{"compound": "NiSe", "space_group": "Fm-3m", "method": "DFT (PBEsol)", "volume per atom [Å3/atom]": 14.7, "experiment": "NiSe (P63/mmc): volume 15.55 Å³/atom (diffraction)"}
{"compound": "hexagonal boron nitride", "system": "(0001)-plane biaxial strain: -0.75%", "method": "HSE06@PBE", "calculated VBM–CBM gap [eV]": 4.84, "experiment": "unstrained BN (h-BN, P63/mmc): band gap 6.1 eV"}
{"compound": "K2VNbO6", "space_group": "P4/mmm", "method": "PET-OMat-S (machine-learned potential)", "volume per atom [Å3/atom]": 12.5}
{"compound": "Nb2SSeTe2", "space_group": "P3m1", "method": "rev-vdW-DF2", "volume per atom [Å3/atom]": 23.4}
{"compound": "YInN₂", "space_group": "P4/mmm", "method": "DFT (PBEsol)", "volume per atom [Å3/atom]": 13.6}
{"compound": "Hf3ZrCN3", "space_group": "R3m", "system": "-0.5% uniaxial strain along [0001]", "method": "DFT (PBE)", "volume per atom [Å3/atom]": 12.0}
{"compound": "Hf₃Zr₂N₅", "space_group": "R-3m", "system": "+3% strain applied along the [010] axis", "method": "DFT (PBEsol)", "calculated VBM–CBM gap [eV]": 0.00}
{"compound": "PdNiAuZn", "space_group": "P4₂22", "method": "DFT (PBEsol)", "heat of formation [eV/atom]": -0.19}